Crystal, Space group, Case, Method, Remark, Result, measured
tetragonal ZnF2, -, uniaxially strained by -3% along [001], DFT-PBE, -, average lateral strain 1.269 %, -
CdCuO2, P-4m2, -, SevenNet-l3i5 (machine-learned potential), without LO-TO splitting, highest-frequency Γ mode without LO–TO splitting 520 1/cm, -
Sc3InGaN5, R3m, -, r2SCAN+rVV10, -, atomic volume 11.2 Å3/atom, -
Hf2GeSiTe8, Pmmm, -, DFT-r2SCAN, -, atomic volume 31.2 Å3/atom, -
HgZnS2, P3m1, -, DFT-PBEsol, -, formation enthalpy -0.49 eV/atom, -
RbGaOSe, Pmm2, -, MACE-MPA-0 (machine-learned potential), without LO-TO splitting, highest-frequency Γ mode without LO–TO splitting 429 1/cm, -
Pb2SnTiO6, Amm2, -, SevenNet-0 (machine-learned potential), -, frequency of the lowest Γ-point optical mode (negative values denote imaginary frequencies) 47.21 1/cm, -
Mg2HgS2Se, Cm, -, HSE06@PBE, -, computed E_gap 2.66 eV, -
GeSi4C5, Imm2, cell parameters taken from SnSi4C5, DFT-PBE, -, computed E_gap 1.65 eV, -
Zr2Se3Te, -, sheet, vdW-DF2, -, electronic DOS in a window of about ±0.2 eV centered on the Fermi energy 0.178 states/eV per atom, -
WMoS2Te2, -, "sheet, +1% biaxial strain in its plane", HSE06@PBE, -, ionization potential 5.19 eV, -
SiGe, C2/c, under 0.5 GPa pressure, GFN1-xTB (tight binding), -, electron band mass 0.31 m0, -
cubic PbHfO3, Pm-3m, Pm-3m starting model, DFT-r2SCAN, -, atomic volume 14.1 Å3/atom, PbHfO3 (Pbam): volume 13.97 Å³/atom (diffraction)
Cd2In3AlO8, R-3m, -, HSE06@PBE, -, computed E_gap 2.66 eV, -
rhombohedral Sb2Te3, -, -, B3LYP, -, computed E_gap 0.74 eV, band gap 0.3 eV (300 K)
Lu2AgTl, Fm-3m, under 4.5 GPa pressure, DFT-PBEsol, -, atomic volume 21.9 Å3/atom, -
Ta3Ge4Si2, C222, uniaxially strained by -2% along [001], DFT-PBE, -, electronic DOS in a window of about ±0.2 eV centered on the Fermi energy 0.350 states/eV per atom, -
NbTi3O8, P2/m, biaxially strained by -1% in the (010) plane, GFN1-xTB (tight binding), -, atomic volume 9.4 Å3/atom, -
ZrTaSnSe6, P3m1, under 4 GPa pressure, PBE+D3(BJ), -, atomic volume 21.7 Å3/atom, -
CoNiF4, Cmmm, -, LAK, -, largest atomic spin magnetic moment 2.763 μ_B, -
Mg3SeTe2, P-3m1, -, DFT-PBEsol, -, crystallographic density Dx 4.720 g cm⁻³; average nearest-neighbor distance ⟨dNN⟩ 2.859 Å; a 4.072 Å; cell parameter along the c axis 9.974 Å; ⟨d⟩ from the Mg site to its 6 NNs 2.881 Å, -
TiSnSe4, I-4m2, -, DFT-r2SCAN, doubtful: it includes the strain energy of another functional's geometry, formation enthalpy -0.62 eV/atom, -
KCuBrI, R3m, under 1.5 GPa pressure, MACE-MPA-0 (machine-learned potential), -, atomic volume 29.2 Å3/atom, -
Ti3VSi4, Pmmm, uniaxially strained by +1.2% along [100], DFT-PBEsol, -, a 3.543 Å; unit-cell edge length b 4.162 Å; cell parameter along the c axis 7.486 Å; crystallographic density Dx 4.617 g cm⁻³; average nearest-neighbor distance ⟨dNN⟩ 2.564 Å; shortest Si–neighbor distance in the first coordination shell 2.548 Å, -